{"compound": "ordered Zr0.4Ti0.6N", "space_group": "R-3m", "system": "under uniaxial strain of -2% in the [1-100] direction", "method": "PET-OMat-S (machine-learned potential)", "atomic volume [Å³ per atom]": 11}
{"compound": "MgGeO3", "space_group": "I4/mcm", "method": "DFT (PBE)", "lattice parameter a [Å]": 5.184, "cell length c [Å]": 7.384, "density [g cm⁻³]": 4.851, "average distance from each atom to its closest neighbor [Å]": 1.954, "shortest Mg–X distance (X in the first shell) [Å]": 2.234, "largest Mg–ligand distance in the first coordination shell [Å]": 2.234, "experimental value": "MgGeO3 (ilmenite, R-3): density 4.97 g/cm³"}
{"compound": "HfSnO4", "space_group": "R-3m", "system": "at 8 GPa", "method": "DFT (PBEsol)", "computed minimum vertical band gap [eV]": 2.889}
{"compound": "GaP", "space_group": "R-3m", "system": "under biaxial strain of -1% in the (11-20) plane", "method": "PBE+D4", "computed minimum vertical band gap [eV]": 1.104, "experimental value": "unstrained GaP (phase not stated): smallest direct gap 2.77 eV (4 K)"}
{"compound": "AlGa3N2AsP", "space_group": "Cm", "system": "+1.5% biaxial strain in (010), no Poisson relaxation", "method": "DFT-LDA", "average distance from each atom to its closest neighbor [Å]": 2.088, "shortest N–X distance (X in the first shell) [Å]": 1.956, "largest N–ligand distance in the first coordination shell [Å]": 2.067}
{"compound": "Mo2RuCo", "space_group": "P4/mmm", "method": "optB86b-vdW", "atomic volume [Å³ per atom]": 14}
{"compound": "2H-WSe2", "space_group": "P63/mmc", "method": "DFT-LDA", "elastic modulus C33 [GPa]": 52.97, "elastic modulus C44 [GPa]": 21.20, "VRH Poisson's ratio": 0.188, "experimental value": "WSe2 (2H, P63/mmc): C33 52.1 GPa (few layers, 300 K, Raman spectroscopy with linear chain analysis), C44 18.6 GPa (few layers, 300 K, Raman spectroscopy with linear chain analysis)"}
{"compound": "WSTe", "space_group": "R3m", "method": "rVV10", "atomic volume [Å³ per atom]": 22}
{"compound": "theta-Al2O3", "space_group": "C2/m", "method": "DFT-LDA", "shortest O–X distance (X in the first shell) [Å]": 1.754, "largest O–ligand distance in the first coordination shell [Å]": 1.984}
{"compound": "rutile-type CoF2", "system": "under biaxial strain of -1.6% in the (001) plane", "method": "DFT (PBEsol)", "magnetization M [μ_B/atom]": 1.0}
{"compound": "YB6", "space_group": "Pm-3m", "method": "DFT (PBE)", "atomic volume [Å³ per atom]": 10}
{"compound": "NbNaS2", "space_group": "P63/mmc", "system": "under biaxial strain of -2.4% in the (10-10) plane", "method": "DFT (PBE)", "remark": "without LO-TO splitting", "highest phonon wavenumber at q = 0 (without LO–TO splitting) [cm^-1]": 417}